Calculated properties

At the MACE-MPA-0 (machine-learned potential) level, monoclinic ordered Ba0.5Sr0.5LiBiTe3 (space group Pm, no. 6) shows an enthalpy of formation of -0.93 eV atom⁻¹.

At the MS-PBEl level, the (10-11) surface plane of rhombohedral PtAg intermetallic (space group R-3m, no. 166) (thickness t = 4.8 Å) shows a near-Fermi-level density of states (DOS, window half-width ≈ 0.2 eV) of 0.950 states/eV per atom.

At the MACE-MPA-0 (machine-learned potential) level, NbN (space group Pm-3m) shows a cell volume per atom of 13.1 Å³/atom. Experiment gives NbN (Fm-3m) a volume of 10.50 Å³/atom (diffraction).

At the PET-MAD-S 1.6 (machine-learned potential) level, the neutral point defect V_Pd (8-fold site) in rhombohedral PtPd3In4 intermetallic (space group R-3m, no. 166) (relative to the pure elements, supercell of 32 atoms) shows a ΔEf of 0.82 eV.

At the r2SCAN+D3(BJ) level, a 2D slab of monoclinic VOF3 (vanadium oxytrifluoride) (space group P2_1/c, no. 14) (2 monolayers) shows an E_vac − E_CBM of 6.42 eV.

According to SOGGA, the (101) surface plane of tetragonal AlSb (aluminum antimonide) (space group P4_2/mnm, no. 136) (thickness t = 11.3 Å) has an E_vac − E_CBM of 4.07 eV. Measurements on AlSb (zincblende, F-43m) find an electron affinity of 3.65 eV.

According to HISS, tetragonal ordered Mg0.5Zn0.5La(110) surface (space group P4/mmm, no. 123) (thickness t = 8.0 Å) has a calculated band gap of 0.00 eV.

At the DFT-HSE06 level, tetragonal yttrium niobium nitride Y4NbN5(110) surface (space group I4, no. 79) (thickness t = 10.6 Å) (remark: doubtful: it includes the strain energy of another functional's geometry) shows an E_surf of 1.76 J/m2.

At the TPSSh level, orthorhombic Ta2O5 (tantalum pentoxide) (space group Cmcm, no. 63) shows a calculated maximum bandgap in the neighbourhood of the Fermi energy of 4.094 eV and a calculated E_LUMO − E_HOMO of 4.094 eV. Experimentally, Ta2O5 (phase not stated) has a band gap of 3.9 eV.

According to r2SCAN+D3(BJ), the neutral point defect V_O in tetragonal calcium lanthanum indium oxide CaLa2InO (space group P4/mmm, no. 123) (simulation box of 30 atoms) has a near-Fermi-level density of states (DOS, window half-width ≈ 0.4 eV) of 0.575 states/eV per atom.

According to PET-OMat-S (machine-learned potential), cubic HfIrSn intermetallic (space group F-43m, no. 216) has an enthalpy of formation of -0.68 eV atom⁻¹.

According to HISS, the (100) surface plane of tetragonal LaCu2GaSn intermetallic (space group P4/nmm, no. 129) (thickness t = 4.4 Å) (remark: doubtful: it includes the strain energy of another functional's geometry) has an E_surf of 1.22 J/m2.

According to r2SCAN+D3(BJ), S substituting for Te (site 3 of 3) in HfZr2Se3Te3 (space group P3m1) (1 in 12) has a near-Fermi-level density of states (DOS, window half-width ≈ 0.4 eV) of 0.189 states/eV per atom.

At the DFT (LDA) level, monoclinic B5As3Sb2(100) surface (space group C2, no. 5) (thickness t = 3.9 Å) (remark: doubtful: it includes the strain energy of another functional's geometry) shows an E_surf of 1.69 J/m2.

At the DFT-PBEsol level, monoclinic Sc2Y2As2BiSb (space group Pm, no. 6) shows an excess enthalpy over a mechanical mixture of R3m ScYAsSb and R3m ScYAsBi of 1.577 meV/atom.

At the DFT-HSE06 level, trigonal ordered Cd0.5Hg0.5S0.25Se0.75(11-20) surface (space group P3m1, no. 156) (thickness t = 6.4 Å) shows a calculated minimum direct band gap of 2.319 eV.